crystal & symmetry & system & method & remark & result & experiment \\
\hline
ordered GeS₀.₂₅Se₀.₇₅ & No. 6 & - & rev-vdW-DF2 & - & electron band mass 0.24 mₑ & - \\
Cu₆B₂C₃O₃ & No. 25 & - & optB86b-vdW & - & density of electronic states g(E) within roughly 0.4 eV on either side of the Fermi level 0.337 states/eV per atom & - \\
GeSi₁₁ & No. 25 & - & PBE & - & volume 20.8 A^3/atom & - \\
Rb₂Al₂SO₃ & No. 166 & - & SevenNet-0 (machine-learned potential) & without LO-TO splitting & highest-frequency Γ mode without LO–TO splitting 933 cm⁻¹ & - \\
Si2GeO6 & C222 & - & HSE06@PBE & - & calculated band gap 6.57 eV & - \\
fluorite-type silica & - & - & HSE06@PBE & - & calculated min. direct gap 3.569 eV & SiO2 (P42/mnm): optical gap 8.75 eV (single crystal, 290 K, optical absorption threshold) \\
PbAlS2F & P4/mmm & - & rSCAN & - & calculated band gap 0.65 eV & - \\
germanium selenide (GeSe) & - & 2D sheet & PET-OMat-S (machine-learned potential) & without LO-TO splitting & highest-frequency Γ mode without LO–TO splitting 232 cm⁻¹ & - \\
CrZrCN & No. 160 & under biaxial strain of -1% in the (0001) plane & PBEsol & not the ground state & volume 10.3 A^3/atom & - \\
BaAl₂TiO₆ & No. 155 & - & MACE-MPA-0 (machine-learned potential) & without LO-TO splitting & highest-frequency Γ mode without LO–TO splitting 769 cm⁻¹ & - \\
HfMoS₄ & No. 187 & - & PBE+D3(BJ) & doubtful & density of electronic states g(E) within roughly 0.2 eV on either side of the Fermi level 0.138 states/eV per atom & - \\
scandium tantalate (ScTaO₄) & No. 119 & - & r2SCAN & - & volume 13.2 A^3/atom & - \\
ordered In₁.₅Al₀.₅O₃ & No. 148 & R3 ordered phase, 12% dissimilar pairs & MACE-MPA-0 (machine-learned potential) & - & transverse elastic wave velocity in the polycrystal 3.249 km s⁻¹; ΘD (elastic) 472.4 K & - \\
RbZn2BO3H2 & R32 & - & AM05 & - & lowest optical phonon frequency at Γ (imaginary shown as negative) 22.74 cm⁻¹ & - \\
ordered Nb₀.₅Ta₀.₅C & No. 123 & - & PBEsol & - & density of electronic states g(E) within roughly 0.2 eV on either side of the Fermi level 0.344 states/eV per atom; Fermi-surface average of vF 8.515 10⁵ m/s & - \\
CrSe & P63mc & - & PBE & - & volumetric mass density 4.442 g/cc; mean distance to the closest neighbouring atom 2.514 Å; lattice parameter along the a axis 4.066 Å; c-axis lattice parameter 6.840 Å; minimum pair distance r_min around Cr sites 2.514 Å & CrSe (hexagonal, P63/mmc): density 6.1 g/cm³ (298 K) \\
Fe8CoNi3 & P-3m1 & - & AM05 & doubtful: it includes the strain energy of another functional's geometry & ΔEf 0.07 eV per atom & - \\
ordered Hf₁.₅Ti₁.₅Al₃C₅ & No. 156 & under 10 GPa pressure & vdW-DF2 & - & density of electronic states g(E) within roughly 0.4 eV on either side of the Fermi level 0.115 states/eV per atom & - \\
ordered Ga₂S₁.₅Te₁.₅ & No. 71 & under 4 GPa pressure & LDA & - & volume 20.0 A^3/atom & - \\
2H-tungsten diselenide & No. 194 & under biaxial strain of +0.5% in the (0001) plane & LDA & - & volume 19.7 A^3/atom & unstrained WSe2 (P63/mmc): volume 20.26 Å³/atom (diffraction) \\
NiCu & Pm-3m & - & PBE & - & Fermi-surface average of vF 2.102 10⁵ m/s; maximum atom-resolved spin moment 0.163 μB & - \\
Nb₃V₃SnGe & No. 25 & - & PET-OMat-S (machine-learned potential) & - & bulk modulus K 147 GPa & - \\
HfWCo & No. 69 & under biaxial strain of +0.75% in the (100) plane & CHGNet 0.3.0 (machine-learned potential) & - & volume 15.7 A^3/atom & - \\
ordered MgSe₀.₂₅Te₀.₇₅ & No. 8 & - & B3LYP & - & calculated band gap 3.28 eV & - \\